{"formula": "tetragonal BiOCl", "sg": "P4/nmm", "xc": "WC", "calculated smallest direct gap [eV]": 2.859, "measured": "smallest direct gap = 3.5 eV (298 K, optical absorption)"}
{"formula": "cubic perovskite TiPbO3", "xc": "SevenNet-l3i5 (machine-learned potential)", "formation energy [eV/atom]": -2.29, "measured": "TiPbO3 (macedonite, P4mm): formation enthalpy = -1198.7 kJ/mol, or -2.4847 eV/atom (298.15 K)"}
{"formula": "VZrSe4", "sg": "Pc, monoclinic", "case": "-3.6% biaxial strain in the (001) plane", "xc": "DFT (LDA)", "net magnetic moment [μB/atom]": 0.18}
{"formula": "Al3InO6", "sg": "R32, rhombohedral", "case": "+1% biaxial strain in the (0001) plane", "xc": "DFT-PBE", "calculated band gap [eV]": 3.56}
{"formula": "PdFeMn", "sg": "P3m1, trigonal", "case": "on the lattice of MnFeCo", "xc": "DFT (LDA)", "mean distance to the nearest neighbour [Å]": 2.279, "mean distance from the Pd site to its 12 nearest neighbours [Å]": 2.445}
{"formula": "As3Se2S", "sg": "P-3m1", "xc": "DFT-PBEsol", "volume [Å³/atom]": 20.0}
{"formula": "TiZrBa2O6", "sg": "P4/mmm, tetragonal", "case": "+4.5% uniaxial strain along [001]", "xc": "hybrid DFT (HSE06)", "calculated smallest direct gap [eV]": 3.812}
{"formula": "TiMnO3", "sg": "R3c, rhombohedral", "case": "-0.75% biaxial strain in the (0001) plane", "xc": "rigid-ion Morse (force field)", "volume [Å³/atom]": 10.7, "measured": "unstrained TiMnO3 (R-3): volume = 10.89 Å³/atom (diffraction)"}
{"formula": "Pb2Bi", "sg": "P6/mmm", "xc": "DFT-PBEsol", "remark": "doubtful", "density of states within about 0.2 eV of the Fermi level [states/eV per atom]": 0.667, "mean Fermi velocity [10⁵ m/s]": 9.578}
{"formula": "MoTiN2", "sg": "P-6m2, hexagonal", "xc": "DFT-PBE", "lattice constant a [Å]": 2.868, "lattice constant c [Å]": 5.582, "density [g/cm³]": 7.173, "mean distance to the nearest neighbour [Å]": 2.156}
{"formula": "ScTaB4", "sg": "Pmmm", "case": "-1.5% biaxial strain in the (001) plane, other dimensions held", "xc": "PET-OMAD-S (machine-learned potential)", "energy relative to the unstrained cell [meV/atom]": 7.757, "mean in-plane stress, positive in tension [GPa]": -9.479}
{"formula": "SnZrAs2I2", "sg": "P2/m, monoclinic", "case": "+3% biaxial strain in the (100) plane", "xc": "PBE+D3(BJ)", "longest distance from Zr to its first shell of neighbours [Å]": 2.925, "strain normal to the (100) plane [%]": -3.984}
{"formula": "Pb2SSe", "sg": "C2/m, monoclinic", "xc": "mBJ", "remark": "doubtful", "mean electron effective mass [m_e]": 0.20}
{"formula": "Al3PAs2", "sg": "I-4m2, tetragonal", "xc": "PET-MAD-S 1.6 (machine-learned potential)", "bulk modulus [GPa]": 71}
{"formula": "LuSbP", "sg": "C2", "case": "on the lattice of LuSbAs", "xc": "DFT-PBEsol", "density of states within about 0.4 eV of the Fermi level [states/eV per atom]": 0.290}
{"formula": "Te2As2S", "sg": "C2/m", "case": "+2.4% biaxial strain in the (100) plane, other dimensions held", "xc": "PET-OMat-S+D3(BJ) (machine-learned potential)", "energy relative to the unstrained cell [meV/atom]": 8.560, "mean in-plane stress, positive in tension [GPa]": 2.094}